DFT results

## orthorhombic Ge1 Sc2 Se1 Te3 (100) (Imm2), 11.6-Å-thick slab
GGA-PBE results
ionization potential: 4.81 eV

## monoclinic ordered In0.5Al0.5N (010) (Cm), 8.3-Å-thick slab
HSE06@PBE results
ionization potential: 6.08 eV

## trigonal ordered In0.5Al0.5Sb0.5As0.5 (11-20) (P3m1), 15.3-Å-thick slab
PBEsol0 results
ionization potential: 5.61 eV

## monoclinic ordered Ge0.5Si0.5O2 (001) (P21/c), 9.4-Å-thick slab
HSE06@PBE results
ionization potential: 8.51 eV

## cubic Pd1 Sn1 Th1 (110) (F-43m), 9.5-Å-thick slab
GGA-PBEsol results
ionization potential: 3.47 eV

## ZrTiS2Se2 (Pm), sheet, 1 layer
optB88-vdW results
remark: doubtful
ionization potential: 5.62 eV

## Cr2I3Br3, sheet
GGA-PBE results
remark: doubtful
ionization potential: 6.24 eV

## orthorhombic As1 In3 Sb2 (010) (Imm2), 13.8-Å-thick slab
r²SCAN results
ionization potential: 4.81 eV

## tetragonal ordered Mg0.75Zn0.25O (100) (I4/mmm), 10.7-Å-thick slab
GGA-PBE results
ionization potential: 4.75 eV

## tetragonal ordered Sc0.5Al0.5N (110) (P4/mmm), 19.3-Å-thick slab
r²SCAN results
ionization potential: 3.74 eV

## monoclinic ordered AlP0.25As0.75 (010) (Cm), 4.0-Å-thick slab
GGA-PBE results
ionization potential: 5.72 eV

## alpha-PbO2-type GeO2 (100), 6.5-Å-thick slab
GGA-PBE results
ionization potential: 8.40 eV

## gamma-P3N5 (Imm2), (100) surface, 5.2 Å film
HSE06 results
ionization potential: 6.79 eV

## Ga1 Te1, sheet
rSCAN results
ionization potential: 5.55 eV

## monoclinic O3 Si1 Zn1 (001) (C2/m), 22.1-Å-thick slab
WC results
ionization potential: 7.71 eV

## monoclinic In2Ge2O7 (110), 16.0-Å-thick slab
HSE06@PBE results
ionization potential: 8.78 eV

## trigonal Si5 Sn1 (11-20) (P3m1), film thickness: 6.0 Å, termination: H
HSE06 results
ionization potential: 5.26 eV

## monoclinic Bi1 Ge1 Sb1 Te4 (P21/m), sheet, 2 monolayers
LDA results
ionization potential: 4.91 eV

## chalcopyrite CuGaSe2 (110), 9.9-Å-thick slab
r²SCAN results
ionization potential: 5.33 eV

## GeSb2STe3 (R3m), sheet, 1 layer
LDA results
remark: doubtful
ionization potential: 5.36 eV

## orthorhombic As1 Ga3 Sb2 (100) (Imm2), 8.4-Å-thick slab
WC results
ionization potential: 4.61 eV

## orthorhombic Sb2 Se3 (Pnma), sheet, layer number N = 1
r2SCAN+D3(BJ) results
ionization potential: 5.34 eV
measured: Sb2 Se3 (orthorhombic, Pbnm setting, Pnma): ionisation energy = 5.13 eV ((100) face, XPS valence band edge and secondary electron cut-off)

## orthorhombic ordered Sn0.5Ge0.5O2 (010) (Cmmm), 13.3-Å-thick slab
GGA-PBE results
ionization potential: 7.42 eV

## monoclinic Nb1 O4 Y1 (001) (P2/c), 7.9-Å-thick slab
GGA-PBEsol results
ionization potential: 7.21 eV